Calculated properties

BiCdO2Cl (Amm2) by r2SCAN+rVV10 => volume 19 Å³ per atom [experiment: BiCdO2Cl (P21/m): volume 18.65 Å³/atom (293 K, diffraction)]
Cs2WO4 (R3m) by HSE => volume 32 Å³ per atom
Fe2O3 (#15) by r2SCAN+U => volume 11 Å³ per atom [experiment: Fe2O3 (R-3c): volume 10.06 Å³/atom (diffraction)]
As2Te11Cl4 (#5) by r2SCAN+D4 => volume 34 Å³ per atom
Zn2Be3Se5 (#5) by r2SCANh => volume 19 Å³ per atom
CsTl4F5 (#63) by r²SCAN => volume 23 Å³ per atom
RbLuMg3Se5 (#160) by r2SCAN+rVV10 => volume 27 Å³ per atom
MgHf2O5 (#12) by HSE => volume 12 Å³ per atom
CeOs2B2 (#70) by r²SCAN => volume 15 Å³ per atom
CdV2O6 (Cm) by r2SCAN+rVV10 => volume 12 Å³ per atom [experiment: CdV2O6 (C2/m): volume 12.01 Å³/atom (diffraction)]
CsAgF5 (P21) by r²SCAN => volume 18 Å³ per atom
CsPbBiF6 (#2), nonmagnetic calculation by r²SCAN => volume 19 Å³ per atom
rock-salt PbSe (Fm-3m) by GGA-PBE => volume 30 Å³ per atom [experiment: volume 28.71 Å³/atom (diffraction)]
LiSn2As2 (#166) by r²SCAN => volume 24 Å³ per atom
FeOF (#31) by GGA-PBE => volume 11 Å³ per atom
Si2ON2 (#61) by GGA-PBE => volume 12 Å³ per atom [experiment: Si2ON2 (Cmc21): volume 11.82 Å³/atom (diffraction)]
La5Sb3Br (P63/mcm) by GGA-PBE => volume 31 Å³ per atom
Hf2NbWN2 (#99) by r²SCAN => volume 14 Å³ per atom
CsSnAs (P63mc) by r2SCAN+rVV10 => volume 35 Å³ per atom
KMgSn (P4/nmm) by r²SCAN => volume 33 Å³ per atom
RbTl4F5 (#82) by PBE0 => volume 23 Å³ per atom
Ca2AlSbN4 (I-4) by r2SCAN+rVV10 => volume 14 Å³ per atom
AgF2 (#140) by r²SCAN => volume 14 Å³ per atom [experiment: AgF2 (Pbca): volume 13.59 Å³/atom (diffraction)]
SrAcAsTe (#160) by r²SCAN => volume 36 Å³ per atom
NaSnTeI (P4/mmm) by r2SCAN+rVV10 => volume 32 Å³ per atom
LaCo2Ge2 (I4/mmm) by GGA-PBE => volume 17 Å³ per atom
MnOsF7 (#156) by r2SCAN+U => volume 16 Å³ per atom
BaPtSi3 (#107) by r2SCAN+rVV10 => volume 20 Å³ per atom
cubic antiperovskite Ca3SbN by r²SCAN => volume 23 Å³ per atom [experiment: volume 22.87 Å³/atom (diffraction)]
NaReSiO6 (#149) by r²SCAN => volume 12 Å³ per atom
KRhS2 (#166) by GGA-PBE => volume 20 Å³ per atom
beta-Al2TiO5 (Cmcm) by r²SCAN => volume 10 Å³ per atom